{"compound": "PtEu", "space_group": "P6₃/mmc", "method": "HSE06 hybrid DFT", "bulk modulus [GPa]": 62}
{"compound": "CrUBa₂O₆", "space_group": "Fm3̄m", "method": "MACE-MPA-0 (machine-learned potential)", "bulk modulus [GPa]": 137}
{"compound": "Hg3MgS4", "space_group": "Amm2", "method": "SOGGA11", "bulk modulus [GPa]": 41}
{"compound": "YCsO₂", "space_group": "P6₃/mmc", "system": "at 10 GPa", "method": "DFT (PBEsol)", "bulk modulus [GPa]": 132}
{"compound": "TlY₃Mg₂", "space_group": "P3̄m1", "method": "WC", "bulk modulus [GPa]": 53}
{"compound": "Ta4Nb3", "space_group": "P6/mmm", "system": "on the lattice of Ta4V3", "method": "PET-MAD-S 1.6 (machine-learned potential)", "bulk modulus [GPa]": 232}
{"compound": "vacancy-ordered double perovskite Rb2SeBr6", "space_group": "Fm-3m", "method": "DFT (PBEsol)", "bulk modulus [GPa]": 14}
{"compound": "TiMgO₃", "space_group": "Cmcm", "system": "on the lattice of MgSiO3", "method": "r2SCAN meta-GGA", "bulk modulus [GPa]": 382, "measured": "TiMgO3 (R-3): bulk modulus 161 GPa (single crystal, high-pressure single-crystal X-ray diffraction)"}
{"compound": "Al₅Cu₄Co", "space_group": "C2/m", "method": "DFT (PBEsol)", "bulk modulus [GPa]": 134}
{"compound": "Sc2RuAu", "space_group": "Fm-3m", "method": "PET-MAD-S 1.6 (machine-learned potential)", "bulk modulus [GPa]": 134}
{"compound": "NbKSe₂", "space_group": "P6₃/mmc", "method": "SG4", "bulk modulus [GPa]": 64}
{"compound": "YLaNa₂Se₄", "space_group": "P2/m", "method": "SevenNet-0 (machine-learned potential)", "bulk modulus [GPa]": 34}